DFT results

compound	symmetry	case	theory	result	experiment
YZn2Ga2	I4/mmm, tetragonal	-	r2SCAN meta-GGA	a 4.077 angstrom; cell length c 10.80 angstrom; theoretical density 6.645 g/cm³; mean NN distance 2.587 angstrom	-
In3Al3P2As4	P3m1, trigonal	-	r2SCAN meta-GGA	a 4.109 angstrom; cell length c 20.25 angstrom; theoretical density 4.413 g/cm³; mean NN distance 2.482 angstrom	-
Heusler MnFe2Si	-	-	DFT (PBEsol)	a 5.522 angstrom; theoretical density 7.683 g/cm³; mean NN distance 2.391 angstrom	a = 5.685 Å (polycrystal, 295 K, X-ray diffraction)
K2SrBe2F8	R-3m	-	HSE06 hybrid DFT	a 5.442 angstrom; cell length c 20.57 angstrom; theoretical density 3.171 g/cm³; mean NN distance 1.780 angstrom	-
In5AlP3Sb3	Amm2, orthorhombic	uniaxial [010] strain of +0.8%	r2SCAN meta-GGA	a 17.97 angstrom; b-axis lattice constant 5.685 angstrom; cell length c 5.724 angstrom; theoretical density 6.017 g/cm³; mean NN distance 2.708 angstrom; shortest P nearest-neighbour distance 2.563 angstrom	-
NbSe2Cl2	-	isolated sheet, uniaxial strain of -1% in the sheet plane, transverse to the shortest primitive vector	HSE06 hybrid DFT	a 6.405 angstrom; b-axis lattice constant 11.27 angstrom; mean NN distance 2.464 angstrom; distance between the outermost atomic planes 4.340 angstrom; shortest Nb nearest-neighbour distance 2.595 angstrom; first-shell Nb bond distance (max.) 2.914 angstrom	-
InGa3Sb2As2	P3m1, trigonal	uniaxial [1-100] strain of +2.4%	r2SCAN meta-GGA	a 4.305 angstrom; cell length c 14.01 angstrom; theoretical density 5.385 g/cm³; mean NN distance 2.577 angstrom; shortest Sb nearest-neighbour distance 2.625 angstrom; first-shell Sb bond distance (max.) 2.742 angstrom	-
Ga3Se2S	P3m1, trigonal	-	HSE06+D3	a 3.701 angstrom; cell length c 24.25 angstrom; theoretical density 4.609 g/cm³; mean NN distance 2.414 angstrom; shortest Ga nearest-neighbour distance 2.363 angstrom; first-shell Ga bond distance (max.) 2.456 angstrom	-
Y2Pt5Si2	P4/mmm, tetragonal	-	DFT (PBEsol)	a 4.115 angstrom; cell length c 8.927 angstrom; theoretical density 13.29 g/cm³; mean NN distance 2.576 angstrom	-
PdRu	P-3m1	-	r2SCAN meta-GGA	a 2.724 angstrom; cell length c 17.68 angstrom; theoretical density 12.13 g/cm³; mean NN distance 2.661 angstrom	-
EuIr4Rh4Co4	I4/mmm, tetragonal	-	PBE+U	a 8.798 angstrom; cell length c 5.148 angstrom	-
Cu2Co7Ni	P3m1, trigonal	under 20 GPa	DFT (PBEsol)	a 2.401 angstrom; cell length c 19.61 angstrom; theoretical density 10.15 g/cm³; mean NN distance 2.364 angstrom	-
Ba2Au6SiGe	P4mm	at 2 GPa	r2SCAN meta-GGA	a 6.455 angstrom; cell length c 5.412 angstrom; theoretical density 11.47 g/cm³; mean NN distance 2.651 angstrom; shortest Si nearest-neighbour distance 2.423 angstrom; first-shell Si bond distance (max.) 2.491 angstrom	-
C5FeO5	C2/c, monoclinic	under 1.5 GPa	HSE06+D3	a 11.32 angstrom; b-axis lattice constant 6.512 angstrom; cell length c 8.920 angstrom; theoretical density 2.084 g/cm³; mean NN distance 1.201 angstrom; shortest Fe nearest-neighbour distance 1.775 angstrom	C5FeO5 (C2/c): a = 11.71, b = 6.8, c = 9.28 Å (X-ray diffraction, on the paper's own axes)
C6H16O14	P-1	at 8 GPa	HSE06+D3	a 5.862 angstrom; b-axis lattice constant 6.324 angstrom; cell length c 6.864 angstrom; theoretical density 2.341 g/cm³; mean NN distance 1.052 angstrom; shortest H nearest-neighbour distance 0.972 angstrom	-
SnIn2GeP4	Fmm2, orthorhombic	biaxially strained by +1.5% in the (001) plane	r2SCAN meta-GGA	a 8.081 angstrom; b-axis lattice constant 9.534 angstrom; cell length c 10.06 angstrom; theoretical density 4.670 g/cm³; mean NN distance 2.448 angstrom; shortest Ge nearest-neighbour distance 2.348 angstrom	-
Ni4Ru3Al	Pmmm, orthorhombic	biaxially strained by +1.5% in the (001) plane	r2SCAN meta-GGA	a 3.692 angstrom; b-axis lattice constant 3.693 angstrom; cell length c 7.127 angstrom; theoretical density 9.653 g/cm³; mean NN distance 2.562 angstrom; shortest Al nearest-neighbour distance 2.565 angstrom	-
Ti5Pd	P4/mmm, tetragonal	uniaxial [001] strain of -0.8%	r2SCAN meta-GGA	a 2.928 angstrom; cell length c 11.68 angstrom; theoretical density 5.731 g/cm³; mean NN distance 2.817 angstrom; shortest Pd nearest-neighbour distance 2.768 angstrom; first-shell Pd bond distance (max.) 2.928 angstrom	-